Cu₂Ti (Fd-3m), Co replacing Cu, site fraction 1/16
functional: DFT (LDA)
N(E) within ~0.4 eV of EF: 1.200 states/eV per atom
spin polarization near EF: 28.51 %
total spin moment per cell: 10.15 μB
highest spin magnetic moment among all atomic sites: 1.103 μB

Sn₂CuAg₅ (Fmm2), neutral missing Ag atom (site 2 of 5), 32-atom cell, μi = μi(pure element)
functional: AM05
remark: doubtful: it includes the strain energy of another functional's geometry
defect formation enthalpy ΔHf: 0.7 eV

Nb₂Ti₂CN₃ (P4/mmm), (110)-oriented surface, film thickness 8.6 Å
functional: DFT-PBEsol
work function φ: 3.2 eV

InGeTe (R-3m), sheet, 1 layer
functional: rVV10
cleavage energy Ecl: 0.4 J/m^2

SrSn2Te3 (Pmc21), (110) surface, 4.0 Å film
functional: r²SCAN+rVV10
ionisation energy: 5.0 eV

Al₂Cu₂Ni (R3m), Sn replacing Al (next to 6 Al and 6 Cu), site fraction 1/14
functional: DFT (r2SCAN)
remark: doubtful
ΔE_sub: 1.5 eV

Hf3ZrZn2In5 (Pm)
functional: rVV10
calculated VBM–CBM gap: 0.0 eV

Ba₄SbBiO (I4mm)
functional: MS1
electron effective mass m*: 0.22 m₀

MnAu2Al (P63/mmc), neutral O interstitial, 32-atom cell
functional: DFT-PBEsol
remark: doubtful
total spin moment per cell: 33.09 μB

Ag₂AuMg₃ (P4/mmm), (101)-oriented surface, film thickness 9.3 Å
functional: DFT (r2SCAN)
average nearest-neighbor distance ⟨dNN⟩: 2.780 Å
film thickness t from the outermost nuclear positions: 8.085 Å
shortest nearest-neighbor distance: 2.701 Å

WHfSi (Pnma)
functional: OFR2
N(E) within ~0.4 eV of EF: 0.393 states/eV per atom

LaLiGe₂ (Pnma)
functional: AM05
calculated VBM–CBM gap: 0.0 eV

Co₄Nb₄SiGe₃ (P-43m)
functional: MACE-MPA-0 (machine-learned potential)
atomic volume: 16 Å3/atom

LiO₂Cl (P4₂/ncm)
functional: rev-vdW-DF2
atomic volume: 14 Å3/atom
experiment: volume = 14.35 Å³/atom (293 K, diffraction)

InRbPo (P2₁/m)
functional: PET-MAD-S 1.6 (machine-learned potential)
atomic volume: 42 Å3/atom

HfTe₅ (Cmcm), W replacing Hf, site fraction 1/6
functional: hybrid DFT (HSE06)
remark: doubtful: it includes the strain energy of another functional's geometry
ΔE_sub: 4.0 eV

HgCd₄S₂Te₂Se (Cm)
functional: DFT (r2SCAN)
hole effective mass (harmonic mean over directions): 0.193 m₀
energy of mixing ΔE_mix (reference states: Cd₄HgS₂Se₃ and Cd₄HgS₂Te₃, both in space group Cm): -0.663 meV/atom

rock-salt ThC (Fm-3m), (001) surface, 10.6 Å film
functional: rev-vdW-DF2
calculated VBM–CBM gap: 0.0 eV
experiment: bulk ThC (Fm-3m): band gap = 0 eV (a metal, no gap)

BeSr₃N₂O (P4/mmm), Li replacing Be, site fraction 1/4
functional: DFT (r2SCAN)
length of lattice vector a: 3.749 Å
length of lattice vector c: 8.678 Å
average nearest-neighbor distance at the 2-coordinate dopant site: 1.842 Å
relative change in mean atomic volume: 1.383 %

Al₂Ir₆B, slab cut parallel to the (111) plane, thickness ≈ 9 Å, indices referred to the ordered cell
functional: hybrid DFT (HSE06)
work function φ: 5.3 eV

Cu₃Co (C2/m)
functional: DFT-PBEsol
atomic volume: 11 Å3/atom

AlCdLa₃S₇ (P6₃), neutral missing S atom (site 2 of 3), 24-atom cell, μi = μi(pure element)
functional: WC
remark: doubtful: it includes the strain energy of another functional's geometry
defect formation enthalpy ΔHf: 2.9 eV

Au₄Si (C222₁)
functional: mBEEF
remark: doubtful: it includes the strain energy of another functional's geometry
enthalpy of formation: -0.1 eV per atom

NaP₂SbS₆ (P2₁), Ge replacing P (site 1 of 2), site fraction 1/8
functional: hybrid DFT (HSE06)
length of lattice vector a: 6.584 Å
cell parameter along the b axis: 7.909 Å
length of lattice vector c: 9.482 Å
average nearest-neighbor distance at the 4-coordinate dopant site: 2.270 Å
relative change in mean atomic volume: 1.411 %

AlCu₅Co₂ (R-3m), Ni replacing Co, with 25% nickel
functional: DFT-PBEsol
N(E) within ~0.4 eV of EF: 0.667 states/eV per atom
spin polarization near EF: -38.40 %
total spin moment per cell: 4.721 μB
highest spin magnetic moment among all atomic sites: 1.581 μB

La₂BaO₄ (Fd-3m), Sr replacing Ba, site fraction 1/4
functional: r²SCAN+rVV10
ΔE_sub: 0.0 eV

Nb₂HfSi₂C₅ (Cm), vanadium replacing Nb (site 1 of 2), site fraction 1/6
functional: DFT (r2SCAN)
length of lattice vector a: 5.666 Å
cell parameter along the b axis: 3.272 Å
length of lattice vector c: 13.95 Å
average nearest-neighbor distance at the 4-coordinate dopant site: 1.974 Å
relative change in mean atomic volume: -1.631 %

Cd₄SSe₂Te (I-42m), (100)-oriented surface, film thickness 12.2 Å
functional: DFT-PBEsol
remark: doubtful: the cell's symmetry or starting geometry may have kept it from a lower structure
calculated lowest direct band-gap energy E_dir: 0.512 eV

MgAgBi (F-43m)
functional: PET-OMat-S (machine-learned potential)
remark: without LO-TO splitting
highest optical phonon frequency at Γ: 148 cm^-1

CaFeO3 (Pnma)
functional: DFT-PBEsol
atomic volume: 10 Å3/atom

BiY₂SbO₆ (R3)
functional: WC
remark: doubtful: it includes the strain energy of another functional's geometry
enthalpy of formation: -2.4 eV per atom

Cs₂TeI₄ (I4/mmm), (101)-oriented surface, film thickness 19.3 Å
functional: HISS
calculated VBM–CBM gap: 2.9 eV